## InSnF5 in Immm, -1.5% biaxial strain in the (001) plane
r2SCAN meta-GGA results
remark: without LO-TO splitting
highest Γ-point phonon frequency: 578 1/cm

## Ca$_{8}$LiPd$_{3}$ in P422
MACE-MPA-0 (machine-learned potential) results
remark: without LO-TO splitting
highest Γ-point phonon frequency: 272 1/cm

## In2SnPb in I-4m2
DFT (PBEsol) results
remark: without LO-TO splitting
highest Γ-point phonon frequency: 105 1/cm

## Zr$_{2}$As in I4/mmm, uniaxial strain ε = +1% along [001]
PET-OMAD-S (machine-learned potential) results
remark: without LO-TO splitting
highest Γ-point phonon frequency: 281 1/cm

## BaSr$_{2}$Cd$_{2}$O$_{5}$ in C2/m
DFT (PBEsol) results
remark: without LO-TO splitting
highest Γ-point phonon frequency: 421 1/cm

## MgZn$_{6}$In in P$\bar{6}$m2
DFT (PBEsol) results
remark: without LO-TO splitting
highest Γ-point phonon frequency: 254 1/cm

## SrC2 in P42/mnm
optB88-vdW results
remark: without LO-TO splitting
highest Γ-point phonon frequency: 1864 1/cm
observed: SrC2 (I4/mmm): highest zone-centre phonon 1847 cm⁻¹ (powder, Raman)

## HfNi$_{2}$Si$_{2}$ in I4/mmm
r2SCAN meta-GGA results
remark: without LO-TO splitting
highest Γ-point phonon frequency: 514 1/cm

## Cd5S3Te2 in I-4m2, -1.5% uniaxial strain along [001]
Stillinger-Weber (force field) results
remark: without LO-TO splitting
highest Γ-point phonon frequency: 377 1/cm

## HfZr$_{2}$C$_{3}$ in P3m1, under biaxial strain of +1.6% in the (0001) plane
DFT (PBEsol) results
remark: without LO-TO splitting
highest Γ-point phonon frequency: 648 1/cm

## Al$_{2}$AsSb in P$\bar{4}$m2, under biaxial strain of +1.2% in the (001) plane
HSE06 hybrid DFT results
remark: without LO-TO splitting
highest Γ-point phonon frequency: 360 1/cm

## W$_{2}$TiMoSe$_{8}$ in Pmm2
rVV10 results
remark: without LO-TO splitting
highest Γ-point phonon frequency: 309 1/cm

## BaZn2MgSi2O8 in P-3
DFT (PBEsol) results
remark: without LO-TO splitting
highest Γ-point phonon frequency: 949 1/cm

## C2INO in P-1, at 2 GPa
r²SCAN+D3(BJ) results
remark: without LO-TO splitting
highest Γ-point phonon frequency: 2274 1/cm

## PtAu$_{3}$ in P4/mmm
DFT (PBEsol) results
remark: without LO-TO splitting
highest Γ-point phonon frequency: 167 1/cm

## RbCN in Pmmn, in the unit cell of KCN
r2SCAN meta-GGA results
remark: without LO-TO splitting
highest Γ-point phonon frequency: 2158 1/cm